{"formula": "KNaZn2Sb2", "sg": "P-3m1", "xc": "r2SCAN", "calculated band-gap energy [eV]": 1.05}
{"formula": "SrBi2S6", "sg": "P-31m", "case": "uniaxial strain ∥ [1-100]: +2%", "xc": "HSE06", "calculated band-gap energy [eV]": 0.74}
{"formula": "BaB2SnO6", "sg": "R-3", "xc": "HSE06", "calculated band-gap energy [eV]": 5.72}
{"formula": "Sn2HfTe6", "sg": "C2/m", "case": "on the lattice of Sn2TiTe6", "xc": "HSE06", "calculated band-gap energy [eV]": 0.00}
{"formula": "SrCo2As2", "sg": "I4/mmm", "xc": "HSE06", "remark": "doubtful: it relaxed to a cell whose proportions differ from the given one's by over 8%", "calculated band-gap energy [eV]": 0.00}
{"formula": "AsTe2", "sg": "P-3m1", "xc": "HSE06", "calculated band-gap energy [eV]": 0.00}
{"formula": "Ni2Si", "sg": "Fm-3m", "xc": "LAK", "calculated band-gap energy [eV]": 0.00, "measured": "Ni2Si (Pnma): band gap 0 eV (metallic, no gap)"}
{"formula": "RbSrTlCl6", "sg": "P312", "xc": "mTASK", "calculated band-gap energy [eV]": 3.69}
{"formula": "Si2I", "sg": "R-3m", "xc": "HSE06", "calculated band-gap energy [eV]": 1.11}
{"formula": "Mg3CdTe4", "sg": "P-43m", "xc": "r2SCANh", "calculated band-gap energy [eV]": 2.90, "measured": "Mg3CdTe4 (alloy, F-43m): band gap 2.8 eV (film)"}
{"formula": "HgSnSbBi", "sg": "R3m", "xc": "HSE06", "calculated band-gap energy [eV]": 0.00}
{"formula": "LaPd2SbAs", "sg": "Cmcm", "xc": "HSE06", "calculated band-gap energy [eV]": 0.00}
{"formula": "Zr3MoPt2", "sg": "P4/mmm", "xc": "mBEEF", "calculated band-gap energy [eV]": 0.00}
{"formula": "Cu2ZrBi2", "sg": "P-3m1", "xc": "HSE12", "calculated band-gap energy [eV]": 0.00}
{"formula": "Ga4Al2PSb5", "sg": "P3m1", "xc": "HSE06", "calculated band-gap energy [eV]": 0.25}
{"formula": "TaMoN2", "sg": "Pmm2", "xc": "BLYP", "calculated band-gap energy [eV]": 0.00}